* SiO2 (silica), (100)-oriented slab, approximately 8 Å thick: PBE+D3(BJ) electron affinity 4.01 eV
* cubic silver oxide, (111) slab, film 11.1 angstroms in thickness: HSE06 electron affinity 4.43 eV
* GaAlSb2 [P3m1], (11-20) surface, 11.0 Å film: PBE electron affinity 3.89 eV
* monoclinic ordered In0.5Ga0.5N [Cm], (010) slab, film 8.4 angstroms in thickness: PW91 electron affinity 4.55 eV
* monoclinic AlY3O6 [Cm], (010) slab, film 5.2 angstroms in thickness: revPBE electron affinity 1.33 eV
* InGaS3 [R3c], (11-20) surface, 12.7 Å film: HSE06@PBE electron affinity 4.85 eV
* tetragonal ordered Sr0.5Ca0.5TiO3 [I-42m], (100) slab, film 8.1 angstroms in thickness: PBE electron affinity 3.49 eV
* rhombohedral germanium selenide [R3m], two-dimensional (2D) nanosheet, 2 monolayers: HSE06@PBE (remark: doubtful) electron affinity 3.25 eV [experimental value: GeSe (Pnma): electron affinity = 4.27 eV (ionisation energy less the band gap)]
* chalcopyrite copper indium diselenide, (110) slab, film 4.2 angstroms in thickness: PBE electron affinity 4.09 eV [experimental value: CuInSe2 (I-42d): electron affinity = 4.58 eV]
* tetragonal ordered Ga0.2Al0.8As [I-4], (100) slab, film 9.0 angstroms in thickness: PBE electron affinity 4.23 eV
* MoSeTe [P-3m1], sheet, 4 layers: PBE+D3(BJ) electron affinity 4.43 eV
* trigonal ordered Sn0.25Ge0.75 [P3m1], (11-20) slab, 6.2 Å layer with hydrogen surface passivation: r2SCAN electron affinity 3.08 eV